rock-salt ZrC [Fm-3m]
functional: rSCAN
volume: 13.0 Å³/atom
experiment: volume = 12.98 Å³/atom (298 K, diffraction)

PbSn3S4 [R-3m], at 3 GPa
functional: PBE
calculated bandgap energy: 0.00 eV

LiCsO [Cmcm, orthorhombic]
functional: PBEsol
remark: doubtful
volume: 25.3 Å³/atom

ZnSiO3 [Ibam], +1.5% uniaxial strain along [100]
functional: LDA
electron band mass: 0.52 m0